crystal & symmetry & system & theory & remark & calculated smallest direct gap [eV] & measured \\
\hline
InGaSb2 & Pmc21 & (110) surface, 7.7 Å film & HSE06 & - & 1.308 & bulk Ga0.5In0.5Sb (alloy, F-43m): band gap 0.43 eV \\
Hg2ZnTe3 & I-4m2 & (100) surface, 6.7 Å film & HSE06 & - & 1.607 & - \\
ZrTe$_2$ & No. 12 & (010) facet, 3.9 Å thick film & HSE06 & - & 1.114 & - \\
SrCaO$_4$ & No. 12 & (010) facet, 4.7 Å thick film & HISS & - & 4.487 & - \\
RbScHgBr$_6$ & No. 149 & (11$\bar{2}$0) facet, 14.1 Å thick film & optPBE-vdW & - & 2.379 & - \\
Sr$_6$SeTe$_5$ & No. 12 & - & r2SCAN & - & 2.741 & - \\
TlF & - & slab model of the (010) surface, roughly 9 Å in thickness, outermost Tl sites occupied by In & rMGGAC & - & 2.409 & - \\
Hg$_3$S$_2$Se & No. 36 & - & HISS+SOC & - & 0.583 & - \\
MgZnSi2O6 & C2/c & (001) surface, 9.9 Å film & HSE06 & - & 4.366 & - \\
AgIn$_2$Te$_3$I & No. 8 & (010) facet, 6.7 Å thick film & HSE06 & - & 1.243 & - \\
SnGe & No. 194 & (10$\bar{1}$1) facet, d$_{slab}$ = 10.9 Å, hydrogen termination & PBEsol & - & 0.500 & - \\
Rb$_2$CaSn$_2$Se$_4$ & No. 12 & (010) facet, 8.3 Å thick film & HSE06 & - & 1.761 & - \\
In2AsSb & Pmc21 & (110) surface, 7.7 Å film & HSE06 & - & 1.349 & InAs0.50Sb0.50 (alloy, zinc blende, F-43m): band gap 0.11 eV (film, 5 K, magneto-infrared transmission) \\
LuBiO4 & P2/c & (010) surface, 10.8 Å film & EV93 & doubtful: the cells may differ in a second way, such as a distortion that only some of them made, so their differences needn't come from the stated change & 1.274 & - \\
ThNI & No. 129 & 2D sheet, 2L & rVV10 & - & 2.654 & - \\
CaTa$_2$O$_6$ & No. 12 & - & r2SCAN & - & 4.756 & - \\